{"compound": "Sc3BiN", "space_group": "Pm-3m", "system": "on the lattice of Sc3InN", "method": "DFT (LDA)", "density of states within about 0.2 eV of the Fermi level [states/eV per atom]": 0.827}
{"compound": "Ir₅Sc₄Y", "space_group": "P4/mmm", "system": "+1.6% biaxial strain parallel to (001)", "method": "PET-OMat-S (machine-learned potential)", "energy relative to the unstrained cell [meV/atom]": 5.134, "mean in-plane stress, positive in tension [GPa]": 2.783}
{"compound": "HgPbSe₂", "space_group": "R3̄m", "method": "DFT-PBEsol", "formation energy [eV/atom]": -0.3}
{"compound": "MnPb₄Se₂Te₃", "space_group": "I4mm", "system": "under biaxial strain of +2.4% in the (001) plane, other dimensions fixed", "method": "r2SCAN+rVV10", "remark": "not the ground state", "net magnetic moment [μB/atom]": 0.5}
{"compound": "Al₂SeSi", "space_group": "R3̄m", "method": "HSEsol+SOC", "density of states within about 0.2 eV of the Fermi level [states/eV per atom]": 0.251, "mean Fermi velocity [10⁵ m/s]": 10.47}
{"compound": "CSi", "space_group": "P3m1", "system": "[11̄00] axis strained by +2%, remaining dimensions unchanged", "method": "B1WC", "calculated band gap [eV]": 2.6, "experiment": "unstrained CSi (α (hexagonal), P63mc): band gap = 2.9 eV"}
{"compound": "Co₃Ga₂Mn", "space_group": "P3̄m1", "method": "MACE-MPA-0 (machine-learned potential)", "remark": "without LO-TO splitting", "highest zone-center phonon frequency [cm-1]": 249}
{"compound": "As₂Bi₃Ga₅", "space_group": "I4̄m2", "method": "rSCAN", "calculated band gap [eV]": 0.0}
{"compound": "AgAl₆Co₅", "space_group": "Cmmm", "method": "PBEsol+SOC", "net magnetic moment [μB/atom]": 0.2}
{"compound": "C40 CrSi2", "space_group": "P6222", "system": "+2% uniaxial strain along [11-20], other dimensions held", "method": "DFT-PBEsol", "energy relative to the unstrained cell [meV/atom]": 5.852, "uniaxial stress, positive in tension [GPa]": 7.998}
{"compound": "AgGaTe₂", "space_group": "R3m", "method": "DFT-PBEsol", "volume [Å³/atom]": 30, "experiment": "AgGaTe2 (I-42d): volume = 29.51 Å³/atom (diffraction)"}
{"compound": "C₄H₁₂Br₄FeP", "space_group": "F4̄3m", "system": "at a pressure of 1.5 GPa", "method": "HSE06+D3", "volume [Å³/atom]": 14}
{"compound": "AgO₂Sb", "space_group": "R3̄m", "method": "SevenNet-l3i5 (machine-learned potential)", "lowest optical phonon at the zone centre (negative if imaginary) [cm⁻¹]": -137.8}
{"compound": "GaLa₂Ru₂Si", "space_group": "P4mm", "method": "DFT-r2SCAN", "formation energy [eV/atom]": -0.7}
{"compound": "triclinic CuO₄W", "system": "+2.4% biaxial strain parallel to (001)", "method": "DFT-r2SCAN", "lattice constant a [Å]": 4.804, "lattice constant b [Å]": 5.014, "lattice constant c [Å]": 5.755, "density [g/cm³]": 7.554, "mean distance to the nearest neighbour [Å]": 1.856, "shortest distance from W to its first shell of neighbours [Å]": 1.790, "experiment": "CuO4W (triclinic cuproscheelite, P-1): a = 4.709, b = 5.845, c = 4.884 Å (powder x-ray diffraction, on the paper's own axes); unstrained CuO4W (distorted wolframite, P-1): density = 7.79 g/cm³ (single crystal, X-ray density, X-ray diffraction)"}
{"compound": "Ga₂Se₆Zn₃", "space_group": "R3", "system": "-2% biaxial strain parallel to (101̄0)", "method": "DFT-HSE06", "calculated band gap [eV]": 2.3}
{"compound": "KMnBr6", "space_group": "R-3", "system": "on the lattice of KReBr6", "method": "DFT-PBEsol", "calculated band gap [eV]": 0.0}
{"compound": "AsF₅Fr₂O", "space_group": "I4mm", "method": "r2SCAN+D4", "remark": "without LO-TO splitting", "highest zone-center phonon frequency [cm-1]": 871}
{"compound": "Al₃BN₃Sb", "space_group": "P3m1", "method": "DFT-HSE06", "density of states within about 0.2 eV of the Fermi level [states/eV per atom]": 0.127}
{"compound": "Ba₃Bi₄Cu₂Mg₂", "space_group": "P3̄m1", "method": "DFT (LDA)", "volume [Å³/atom]": 30}
{"compound": "Hf₃In₃IrPd", "space_group": "P6̄", "method": "MS-B86bl", "density of states within about 0.2 eV of the Fermi level [states/eV per atom]": 0.381}
{"compound": "Ge2PtSe2Te2", "space_group": "C2/m", "method": "vdW-DF-cx", "formation energy [eV/atom]": -0.2}
{"compound": "BrClFH₃Pb", "space_group": "Pnma", "system": "at a pressure of 2 GPa", "method": "SOGGA11", "mean electron effective mass [m_e]": 2.17}
{"compound": "Au₃CuEu₂Sn₄", "space_group": "C222", "system": "keeping the Eu₂CuAu₃Ge₄ lattice", "method": "DFT-r2SCAN", "density of states within about 0.2 eV of the Fermi level [states/eV per atom]": 0.627, "spin polarisation near the Fermi level [%]": 53.94, "largest spin moment on one atom [μB]": 6.458}
{"compound": "Al₄CoCu₄Ni", "space_group": "Cm", "system": "at a pressure of 4.5 GPa", "method": "DFT-r2SCAN", "volume [Å³/atom]": 13}
{"compound": "Ge₂Ta", "space_group": "Pnma", "system": "keeping the MoGe₂ lattice", "method": "DFT-PBEsol", "density of states within about 0.4 eV of the Fermi level [states/eV per atom]": 0.460, "shear modulus (Hill average) [GPa]": 112.1, "Young's modulus (Hill average) [GPa]": 286.1, "Poisson's ratio (Hill average)": 0.276, "longitudinal speed of sound in a polycrystal [km/s]": 5.573, "transverse speed of sound in a polycrystal [km/s]": 3.098}
{"compound": "Hf₃S₅Se", "space_group": "Cm", "method": "r2SCAN+D3(BJ)", "remark": "doubtful", "mean electron effective mass [m_e]": 0.60}
{"compound": "Cs2Rb2AgAuP2", "space_group": "C2", "method": "TASK", "hole mass (harmonic mean over directions) [m_e]": 1.843}
{"compound": "Li2O", "space_group": "Pnma", "system": "+0.75% uniaxial strain along [001]", "method": "DFT-PBEsol", "remark": "doubtful: the differences between the cells may be largely numerical noise or rounding", "mean electron effective mass [m_e]": 0.80}
{"compound": "ZrCu4Zn", "space_group": "F-43m", "method": "DFT-PBEsol", "remark": "without LO-TO splitting", "highest zone-center phonon frequency [cm-1]": 352}
{"compound": "CoPbS₂", "space_group": "P4/nmm", "system": "FM", "method": "DFT-PBEsol", "formation energy [eV/atom]": -0.4}
{"compound": "CuGa₂MnRh₄", "space_group": "P4/mmm", "method": "DFT (LDA)", "net magnetic moment [μB/atom]": 0.5}